DFT results

r2SCAN gives CsSb2F7 [C2/c] a self-trapped hole level depth of 3.08 eV, a hole self-trapping energy of 1.27 eV and a hole hopping activation energy E$_{a}$ of 0.52 eV. r2SCAN predicts that orthorhombic LuTi$_{2}$Ge [Cmcm, no. 63] has a cell volume per atom of 19.3 Å³/atom. the study of a defect (r2SCAN, against HSE06's band edges) gives a nitrogen atom occupying an oxygen lattice site in rhombohedral RbGaO$_{2}$ [R-3m, no. 166] a defect formation energy at mid-gap under the most favorable growth conditions of 2.60 eV. r2SCAN gives orthorhombic NdOsSi [Pnma, no. 62] (remark: 4f moments left out) a net magnetization of 0.00 Bohr magnetons per atom. In experiments on BiPO4 (P21/m), the density is 6.323 g/cm³. r2SCAN predicts that high-temperature monoclinic BiPO$_{4}$ has a ρ of 6.19 g cm⁻³, an E$_{compound}$ − E$_{competing}$ phases of -90 meV per atom and an energy of cohesion of 4.93 eV atom⁻¹. VASP (RPBE) predicts that Pt/Re/Ru(0001) at 0 °C has a lowest ΔE for place exchange with the second layer of 1.10 eV, a M–CO stretching frequency of atop CO of 439 cm-1, a desorption T of 253 K and a CO coverage θ of 0.25 ML. r2SCAN gives orthorhombic Rh$_{2}$Te [Cmcm, no. 63] a ΔH$_{f}$ of -0.22 eV atom⁻¹. rev-vdW-DF2 predicts that monoclinic LiSnOBr [P2$_{1}$/m, no. 11] has a ΔH$_{f}$ of -1.46 eV atom⁻¹. a learned potential, on slabs that it relaxed and DFT didn't gives CaZnOSe [P63mc] (face: (1 0 4)) an area-weighted surface energy of the Wulff shape (MLIP-relaxed slabs, no DFT relaxation) of 0.80 J/m², a fractional contribution of the dominant facet family to the Wulff surface area, using MLFF-relaxed rather than DFT-relaxed slabs of 65 %, a flatness of the equilibrium crystal shape from slabs relaxed with a machine-learning potential rather than DFT of 1, a Wulff shape elongation (MLIP-relaxed slabs, no DFT relaxation) of 2.18, a Wulff shape sphericity (MLIP-relaxed slabs, no DFT relaxation) of 0.87 and a {104} contribution to the surface area of the equilibrium crystal shape (ECS), from slabs optimized with an ML potential rather than DFT of 4 %. r2SCAN gives trigonal Sc$_{3}$Ni$_{4}$Sn$_{3}$ [P3m1, no. 156] a ΔH$_{f}$ of -0.64 eV atom⁻¹. Our DFT code (PBEsol) predicts that Si: the Si(001) surface with 1 Cl and 2 F added, and 1 Si removed, structure 60e72d has a ΔE vs. initial structure of -0.23 eV. HSE06 with charged-cell correction gives Nb-doped (10^20.7 cm⁻³) WSe$_{2}$ alloyed with 20% WS$_{2}$ and grown at 1100 °C with an anion share of 0.65 an acceptor ionization energy of 0.147 eV. PBE predicts that a (211)-oriented CsCl-type ScRh surface has an E$_{vac}$ − E$_{F}$ of 3.42 eV. rev-vdW-DF2 predicts that orthorhombic Li$_{3}$CuO$_{2}$ [Ibam, no. 72] has a ρ of 3.46 g cm⁻³ and an E$_{compound}$ − E$_{competing}$ phases of 16 meV per atom. r2SCAN predicts that a (001)-oriented orthorhombic LaPdGe$_{2}$ surface [Cmcm, no. 63] has a surface energy per unit area of 0.96 J/m². In the lab, WS2 (P63/mmc) shows a formation enthalpy of -259.4 kJ/mol (C7, 298.15 K). r2SCAN+rVV10 predicts that 2H-WS2 [P63/mmc] has a ΔH$_{f}$ of -0.92 eV atom⁻¹. VASP (PBEsol, Makov-Payne) gives the N–Nb pair (3-fold coordinated N) in 2-nm-thick HfO$_{2}$ on top of 1.3-nm-thick SiO$_{2}$ a log₁₀(ΔV$_{th}$/mV) of -0.748, a log₁₀ of the gate current density J$_{g}$ in A/cm² of -2.71 and a log10 of the random telegraph noise in µV of 1.89. band alignment in G0W0 (on r2SCAN's bands) gives a (001)-oriented tetragonal YOBr surface [P4/nmm, no. 129] a G₀W₀ ionisation potential (IP) of 8.90 eV and an EA (G0W0, most stable surface) of 2.12 eV. r2SCAN gives monoclinic CaThTe$_{3}$ [C2/m, no. 12] a computed minimum vertical gap between the valence and conduction bands of 1.96 eV. r2SCAN predicts that tetragonal RbYO$_{2}$ [I-42d, no. 122] has a cell volume per atom of 21.8 Å³/atom. r2SCAN gives hexagonal ordered Cd$_{0.75}$Zn$_{0.25}$ [P6$_{3}$/mmc, no. 194] a ρ of 8.24 g cm⁻³, an E$_{compound}$ − E$_{competing}$ phases of 55 meV per atom, an energy of cohesion of 1.12 eV atom⁻¹ and an electronic DOS g(E$_{F}$) of 0.23 per eV per atom. PBEsol gives AlAs on Ga$_{2}$PAs (ε = +0.5%) with cation-first stacking a barrier strain magnitude of 1.73 %. HSE06 predicts that trigonal MoBS$_{3}$ [P-3m1, no. 164] has a computed minimum vertical gap between the valence and conduction bands of 2.37 eV. PBEsol predicts that the B-type CoSi$_{2}$ contact to 3 × 10²⁰ cm⁻³ doped Si with 1/3 monolayer of B in atomic plane 1 has an ideal work of separation of 3.06 J/m². r2SCAN+rVV10 gives a (110)-oriented orthorhombic RaCuN surface [Cmcm, no. 63] a surface energy per unit area of 0.48 J/m². Experiment gives CuSbS2 (Pnma) a formation enthalpy of -127 kJ/mol (at 298 K, by electromotive force measurements). PBE predicts that chalcostibite CuSbS2 [Pnma] has a ΔH$_{f}$ of -0.26 eV atom⁻¹. r2SCAN gives ZnBe3TeO7 [R3m] a ρ of 4.54 g cm⁻³, an E$_{compound}$ − E$_{competing}$ phases of 116 meV per atom and an energy of cohesion of 4.95 eV atom⁻¹. r2SCAN+rVV10 gives a (001)-oriented orthorhombic VW surface [Cmmm, no. 65] a surface energy per unit area of 3.48 J/m². r2SCAN gives Be3ZrTe5 [P3m1] a computed energy gap of 0.00 eV. r2SCAN+rVV10 predicts that cubic Hf$_{2}$ReCu [Fm-3m, no. 225] has a ρ of 14.84 g cm⁻³, an E$_{compound}$ − E$_{competing}$ phases of 11 meV per atom, an energy of cohesion of 6.67 eV atom⁻¹ and an electronic DOS g(E$_{F}$) of 0.60 per eV per atom. r2SCAN predicts that orthorhombic KNaHg$_{2}$F$_{6}$ [Pmc2$_{1}$, no. 26] has an E$_{compound}$ − E$_{competing}$ phases of 28 meV per atom. PBE predicts that the (110) surface of Ca3SbO [Pm-3m] has an E$_{vac}$ − E$_{F}$ of 2.94 eV.